When beta-trisilicon tetranitride (initial structure: P63/m) is calculated with r2SCAN, the calculated electronic band gap is 4.97 eV. As measured, Si3N4 (amorphous) has a band gap of 5.0 eV (approximate value).
When Mn3Tl2O7 (P-1) is calculated with PBE+U, the calculated band gap on the k-point mesh, which may exceed the true gap (0 if below 0.1 eV) is 1.02 eV.
We ran PBE on AlAgPt2Li4 (R-3m) and found that its density of electronic states g(E) within roughly 0.2 eV on either side of the Fermi level is 0.273 states/eV per atom.
When a sheet of SnSSe (-0.75% in-plane uniaxial strain perpendicular to the shortest lattice vector) is calculated with PBEsol+D3(BJ) (remark: doubtful), the ionization potential is 6.35 eV.
When SnFe2V (I4/mmm) ((100)-plane biaxial strain: +1.5%) is calculated with PBE, the c-axis length is 5.947 Å, the volumetric mass density is 8.403 g/cm³, the mean nearest-neighbor separation is 2.595 Å, the minimum first-shell distance around V is 2.590 Å, the longest V–X distance (X = first-shell neighbor) is 3.058 Å and the strain along the (100) plane normal is -1.167 %.
We ran HSE06 on RuZrSr2O6 (P4/mmm) (initial structure: P4mm) and found that its highest spin moment of any atom is 1.256 μ_B.
We ran PET-OMAD-S (machine-learned potential) on tungsten(VI) sulfide (WS3) (Pm-3m) ((111)-plane biaxial strain: +2.4%) and found that its strain energy E_s is 8.380 meV atom⁻¹ and its mean in-plane normal stress in the tension-positive convention is 2.280 GPa.
We ran r2SCAN on TlSe-type thallium monosulfide (under an applied pressure of 2 GPa) and found that its (V − V_0)/V_0 is -5.782 %.
We ran PBE+D3(BJ) on germanium disulphide (GeS2) (P4_2/nmc) ((001)-plane biaxial strain: -1.5%) and found that its unit-cell edge length a is 3.431 Å, its c-axis length is 10.96 Å, its volumetric mass density is 3.520 g/cm³, its mean nearest-neighbor separation is 2.237 Å, its minimum first-shell distance around S is 2.237 Å and its longest S–X distance (X = first-shell neighbor) is 2.237 Å. When unstrained GeS2 (P42/nmc) is measured, a = 3.469, c = 10.975 Å (powder, Rietveld refinement). When unstrained GeS2 (orthorhombic, Fdd2) is measured, the density is 2.94 g/cm³ (287 K).
When Ge3N4 (P31c) (+2% uniaxial strain along [0001]) is calculated with HSE06@PBE, the calculated minimum direct energy gap is 3.417 eV.
When Al3In2Sc3N8 (C2/m) is calculated with PET-OMat-S (machine-learned potential) (remark: without LO-TO splitting), the top zone-centre optical mode is 709 cm⁻¹.
When 1T-niobium(IV) telluride (P-3m1) ((0001)-plane biaxial strain: +1.5%) is calculated with PBE+D3(BJ) (remark: without LO-TO splitting), the top zone-centre optical mode is 254 cm⁻¹. In experiments on unstrained NbTe2 (monoclinic distorted 1T, C2/m), the highest zone-centre phonon is 254.1 cm⁻¹ (Raman spectroscopy).
We ran revPBE on PbBa (Cmcm) and found that its E_f is -0.67 eV per atom. In the lab, PbBa (Cmcm) shows a formation enthalpy of -36 kcal/mol (298 K).
We ran WC on ZnFe3 (Pm-3m) and found that its density of electronic states g(E) within roughly 0.2 eV on either side of the Fermi level is 0.961 states/eV per atom, its mean carrier speed at the Fermi energy is 2.789 10⁵ m/s, its degree of spin polarisation around E_F is 16.39 % and its highest spin moment of any atom is 2.212 μ_B.
When a sheet of ZrHfSe6 (strained +1% along both in-plane axes) is calculated with r2SCAN (remark: doubtful), the EA is 4.95 eV.
We ran PBE on AlIn2N3 (I-4m2) and found that its volumetric mass density is 5.883 g/cm³, its mean nearest-neighbor separation is 2.056 Å, its unit-cell edge length a is 3.402 Å, its c-axis length is 14.57 Å and its average of the 4 shortest interatomic distances from the N site is 2.095 Å.
When PtZrGe (F-43m) is calculated with LDA, the hole effective mass (harmonic mean over directions) is 0.395 m_0, the G_H is 66.92 GPa, the Hill-averaged Young's modulus is 177.3 GPa, the second-order elastic constant C11 is 235.3 GPa and the second-order elastic constant C12 is 135.1 GPa.
We ran PET-OMAD-S (machine-learned potential) on Mg2PbSSe2 (P-3m1) and found that its volume is 21.9 Å³/atom.
We ran PBE on ceria (CeO2) (Fm-3m) and found that its volume is 13.6 Å³/atom. When CeO2 (Fm-3m) is measured, the volume is 13.18 Å³/atom (298 K, diffraction).
When alpha-GeTe (R3m) (at 3 GPa) is calculated with SevenNet-l3i5 (machine-learned potential), the volume is 26.0 Å³/atom. Measurements on GeTe (Fm-3m) at ambient pressure find a volume of 27.16 Å³/atom (diffraction).
We ran PBEsol on W2GeSi3 (Cmmm) (under an applied pressure of 7.5 GPa) and found that its unit-cell edge length a is 4.517 Å, its lattice constant b is 7.833 Å, its c-axis length is 9.036 Å, its volumetric mass density is 10.90 g/cm³, its mean nearest-neighbor separation is 2.582 Å and its minimum first-shell distance around Si is 2.573 Å.
When hcp Nb (P63/mmc) is calculated with PBE, the volumetric mass density is 8.260 g/cm³, the mean nearest-neighbor separation is 2.867 Å, the unit-cell edge length a is 2.867 Å, the c-axis length is 5.247 Å and the d_min(Nb–any atom) is 2.867 Å. In the lab, Nb (Im-3m) shows a density of 8.57 g/cm³ (at STP).
When Fe4DyLu (F-43m) ((001) in-plane biaxial strain of +2.4%, no out-of-plane cell relaxation) is calculated with PBEsol, the density of electronic states g(E) within roughly 0.2 eV on either side of the Fermi level is 2.152 states/eV per atom, the degree of spin polarisation around E_F is 52.51 %, the highest spin moment of any atom is 5.025 μ_B, the strain energy E_s is 13.36 meV atom⁻¹ and the mean in-plane normal stress in the tension-positive convention is 5.892 GPa.
When a sheet of Ge3S2Se4 is calculated with r2SCAN+rVV10 (remark: doubtful), the EA is 5.58 eV.
When Sc3GaO6 (R-3) is calculated with r2SCAN (remark: without LO-TO splitting), the top zone-centre optical mode is 662 cm⁻¹.
We ran PBE+D3(BJ) on AlB3P4 (C2/m) (remark: doubtful) and found that its density of electronic states g(E) within roughly 0.4 eV on either side of the Fermi level is 0.145 states/eV per atom.
We ran r2SCAN on Hf3ZrTi2N6 (P-1) (-1.6% biaxial strain in the (001) plane) and found that its density of electronic states g(E) within roughly 0.4 eV on either side of the Fermi level is 0.350 states/eV per atom, its strain energy E_s is 9.080 meV atom⁻¹ and its mean in-plane normal stress in the tension-positive convention is -8.402 GPa.
When Ge2Sb2Se2Te3 (Cm) (+1.5% axial strain along [100] at fixed cross-section) is calculated with PBEsol, the strain energy E_s is 1.225 meV atom⁻¹ and the tension-positive uniaxial stress is 0.951 GPa.
When CrB-type tungsten monoboride (-0.75% [001] uniaxial strain) is calculated with MACE-MPA-0 (machine-learned potential), the volume is 10.4 Å³/atom. Measurements on unstrained WB (I41/amd) find a volume of 10.27 Å³/atom (diffraction).
We ran PBEsol on monoclinic lanthanum orthotantalate (+1.5% axial strain along [100] at fixed cross-section) and found that its strain energy E_s is 1.401 meV atom⁻¹ and its tension-positive uniaxial stress is 2.604 GPa.
When NiV7Na4O16 (Pm) is calculated with PBE+U, the unit-cell edge length a is 9.117 Å, the lattice constant b is 3.024 Å, the c-axis length is 10.79 Å and the angle between the a and c axes of the conventional cell is 90.40 deg.
When Sn2Si3Ge5 (I-4m2) ((100)-plane biaxial strain: +3%) is calculated with GFN1-xTB (tight binding), the volume is 25.9 Å³/atom.